Calculations on the Mn2FeGe(110) surface (F-43m, #216) (6.0 Å film) with DFT (r2SCAN) (remark: doubtful) yield a vacuum work function of 4.13 eV.
Calculations on the (10-10) surface plane of HfN (hafnium(III) nitride) (P63/mmc, #194) (10.8 Å film) with hybrid DFT (HSE06) yield a vacuum work function of 3.89 eV. As measured, HfN (Fm-3m) has a work function of 3.7 eV.
Calculations on the PdCuAl2(110) surface (Fm-3m, #225) (8.5 Å film) with hybrid DFT (HSE06) yield a vacuum work function of 4.77 eV.
With HISS, we obtain for Se_Cl in a sheet of RuTlOCl4 (1 in 16) (remark: doubtful) a vacuum work function of 7.29 eV.
Calculations on the (110) surface of Ta2AuAl (P4mm) (8.0 Å film) with DFT (r2SCAN) yield a vacuum work function of 4.51 eV.
Calculations on the HfCoAl(10-10) surface (P-62m, #189) (17.7 Å film) with hybrid DFT (HSE06) yield a vacuum work function of 4.05 eV.
With TM, we obtain for the (10-10) surface of WRu5 (P-62m) (12.2 Å film) a vacuum work function of 4.53 eV.
Calculations on the ordered Sr0.5Ca0.5F(11-20) surface (R-3m, #166) (12.3 Å film) with SOGGA yield a vacuum work function of 2.32 eV.
Calculations on the CeRu2P2(100) surface (I4/mmm, #139) (6.0 Å film) with hybrid DFT (HSE06) (remark: doubtful: the cell's symmetry or starting geometry may have kept it from a lower structure) yield a vacuum work function of 4.17 eV.
Calculations on the PtPd4Cu4(001) surface (I4/mmm, #139) (7.4 Å film) with HSEsol yield a vacuum work function of 5.04 eV.
With DFT (PBEsol), we obtain for a slab model of the (101) surface of NbRh (about 11 Å thick, with Ta for the outermost Nb) a vacuum work function of 4.56 eV.
With DFT (PBEsol), we obtain for the Sc3Se2S2(001) surface (C2/m, #12) (6.4 Å film) a vacuum work function of 4.39 eV.
Calculations on the Y2NiZn(110) surface (P4/mmm, #123) (12.1 Å film) with mBEEF yield a vacuum work function of 3.39 eV.
Calculations on the (110) surface of Au8Ge (I4/mmm) (18.5 Å film) with DFT (PBEsol) yield a vacuum work function of 5.06 eV.
With optB88-vdW, we obtain for the (10-11) surface of Co3Cu2 (R-3m) (4.3 Å film) a vacuum work function of 4.57 eV.
With DFT (r2SCAN), we obtain for the CaY4Rh5(110) surface (P4/mmm, #123) (7.2 Å film) a vacuum work function of 3.72 eV.
With AM05, we obtain for the Ti2WAl(110) surface (Fm-3m, #225) (4.5 Å film) a vacuum work function of 3.44 eV.
With WC, we obtain for the RhNbO4(100) surface (I41md, #109) (10.1 Å film) a vacuum work function of 6.17 eV.
With TM, we obtain for the Ta2W(10-10) surface (P-3m1, #164) (7.9 Å film) a vacuum work function of 4.00 eV.
Calculations on the Hf5Ru4Co(110) surface (P4/mmm, #123) (9.1 Å film) with r²SCAN+rVV10 yield a vacuum work function of 4.49 eV.
Calculations on the ScTi3(001) surface (Pmmn, #59) (10.4 Å film) with hybrid DFT (HSE06) yield a vacuum work function of 3.34 eV.
With DFT (PBEsol), we obtain for the HfPdIn(10-10) surface (P-62m, #189) (13.1 Å film) a vacuum work function of 4.34 eV.
Calculations on the (110) surface of PtAg (P4/nmm) (3.9 Å film) with DFT (PBEsol) yield a vacuum work function of 5.26 eV.
With DFT (r2SCAN), we obtain for a slab model of the (110) surface of Sc3Ru2Co (about 9 Å thick ({110} on the underlying cubic axes)) a vacuum work function of 4.01 eV.
With DFT (r2SCAN), we obtain for the Ba2SnBi2(100) surface (P4/mbm, #127) (12.6 Å film) (remark: doubtful) a vacuum work function of 2.84 eV.
With DFT (LDA), we obtain for the rock-salt tantalum(IV) carbide(001) surface (Fm-3m, #225) (6.7 Å film) a vacuum work function of 3.93 eV. Experimentally, it has a work function of 4.3 eV ((001) face, experiment quoted from Aizawa).
With DFT (PBEsol), we obtain for the Sc6Sn2O(111) surface (Fm-3m, #225) (15.3 Å film) a vacuum work function of 3.86 eV.
With r²SCAN+SOC, we obtain for the (10-10) surface of Sc4PtCu2Ga (R-3m) (5.3 Å film) a vacuum work function of 3.46 eV.
Calculations on the Ca2RhAl3(10-10) surface (P63/mmc, #194) (14.4 Å film) with DFT (PBEsol) yield a vacuum work function of 2.98 eV.
With hybrid DFT (HSE06), we obtain for the MgLaRhSi2(100) surface (I-4m2, #119) (8.2 Å film) a vacuum work function of 3.44 eV.
Calculations on the Zr2CrZn(110) surface (P4/mmm, #123) (11.5 Å film) with DFT (PBEsol) yield a vacuum work function of 4.17 eV.
With optB86b-vdW, we obtain for the (110) surface of TiIr2In (P4/mmm) (10.5 Å film) a vacuum work function of 4.68 eV.